Re3ZrS4Te4 in R3m was studied in MACE-MPA-0 (machine-learned potential), where its average volume per atom equals 23 Å^3/atom.
K2Cd in P6/mmm was studied in DFT (PBEsol), where its bulk modulus B equals 8 GPa.
Al2Pt3Cu2 in R3m was studied in EAM (force field) (remark: doubtful: it relaxed to a cell whose proportions differ from the given one's by over 8%), where its polycrystalline shear modulus in the Voigt-Reuss-Hill approximation equals 44.96 GPa, its VRH Young's modulus equals 122.9 GPa, its elastic modulus C11 equals 252.0 GPa, its elastic modulus C12 equals 140.4 GPa, its elastic modulus C13 equals 112.3 GPa and its elastic modulus C33 equals 184.0 GPa.
Within HSE06 hybrid DFT, Mg3Ga2O6 in R3m is found to have a ΔEf of -2.4 eV/atom.
Within DFT (PBEsol), Ag4Pb in R-3m is found to have a mass density of 11.00 g/cm^3, a mean NN distance of 2.872 Å, a lattice parameter a of 3.081 Å, a cell parameter along the c axis of 35.19 Å and an average Pb-site bond length (12 nearest neighbors) of 3.108 Å.
Within DFT (PBEsol), ZnIn2Se4 in P-42m is found to have a hole conductivity effective mass (directional harmonic mean) of 0.253 m₀, a polycrystalline shear modulus in the Voigt-Reuss-Hill approximation of 20.36 GPa, a VRH Young's modulus of 51.93 GPa, an elastic modulus C11 of 54.68 GPa and an elastic modulus C12 of 30.29 GPa.
Within r2SCAN meta-GGA, Ti2FeAuCo2Al2 in P-4m2 (remark: not the ground state; doubtful: the cell isn't fully relaxed) is found to have a magnetic moment per atom of 0.3 Bohr magnetons per atom.
Within HSE06+D3, Zr2TiS3Se3 in R3 (+1% uniaxial strain along [11-20], other dimensions held) is found to have a theoretical direct band gap of 1.487 eV, a ΔE vs. the undeformed cell of 0.765 meV/atom and a longitudinal stress in uniaxial tension (+) or compression (−) of 1.256 GPa.
Within DD-r2SCANH, AgTaO3 in Pm-3m (on the lattice of KTaO3) is found to have a theoretical direct band gap of 3.805 eV.
Within DFT (PBEsol), orthorhombic perovskite BiInO3 in Pna21 ((100)-plane biaxial strain: +2.25%) is found to have an average volume per atom of 14 Å^3/atom. Experiment gives unstrained BiInO3 (Pna21) a volume of 13.99 Å³/atom (diffraction).
Within PET-MAD-S 1.6 (machine-learned potential), BaSrNiSbO6 in F-43m (-1% biaxial strain in the (001) plane) is found to have a ΔE vs. the undeformed cell of 1.720 meV/atom and an avg. in-plane stress (+ = tension) of -2.197 GPa.
Within PET-OMat-S (machine-learned potential), In3GaAs2Sb2 in Amm2 ((010)-plane biaxial strain: +2%) is found to have a ΔE vs. the undeformed cell of 6.661 meV/atom and an avg. in-plane stress (+ = tension) of 1.654 GPa.
Mg2AsN3 in Cmc21 was studied in r2SCAN meta-GGA, where its strong-absorption onset (α = 10 μm⁻¹) equals 4.606 eV, its reflectance at 589 nm equals 13.89 %, its RI at 589 nm equals 2.188, its extinction coefficient k at 589 nm equals 0.000, its RI at 193 nm equals 2.596 and its extinction coefficient k at 193 nm equals 0.852.
Hf2WS2Se4 in P3m1 was studied in r2SCAN+D3(BJ), where its ΔEf equals -1.1 eV/atom.
C3Se2 in Cmce was studied in TASK, where its effective mass of electrons equals 1.14 m₀.
Within PBEsol+DMFT, Mn3Sn in P63/mmc (applied [0001]–[1-100] shear of +1.2%) is found to have a maximum PM-phase persistent d-shell moment of 2.038 Bohr magnetons and a largest instantaneous d-electron local moment of 2.694 Bohr magnetons.
BeCu2ZrS4 in I-42m was studied in B3LYP, where its theoretical band gap equals 2.6 eV.
Fe2Co3Ga in P-3m1 ((0001)-plane biaxial strain: +1%) was studied in r2SCAN meta-GGA, where its magnetic moment per atom equals 1.7 Bohr magnetons per atom.
Within HSE06+D3(BJ), SnF2O3S2 in P3121 is found to have a theoretical direct band gap of 1.312 eV.
CS2 in P42/mnm was studied in r2SCAN+D4, where its average volume per atom equals 27 Å^3/atom.
CoPtSe4 in P2/c was studied in rVV10, where its near-Fermi-level density of states (DOS, window half-width ≈ 0.4 eV) equals 0.484 states/eV per atom and its energy relative to the P2/m ordering equals -1.359 meV/atom.
Within MACE-MPA-0 (machine-learned potential), Ba3CaRu2O9 in P-3m1 is found to have a ΔEf of -2.2 eV/atom.
Within DFT (PBEsol), Ni10CuPd in P-6m2 is found to have an average volume per atom of 11 Å^3/atom.
Cd2HfZrN4 in P2/m was studied in rev-vdW-DF2, where its average volume per atom equals 13 Å^3/atom.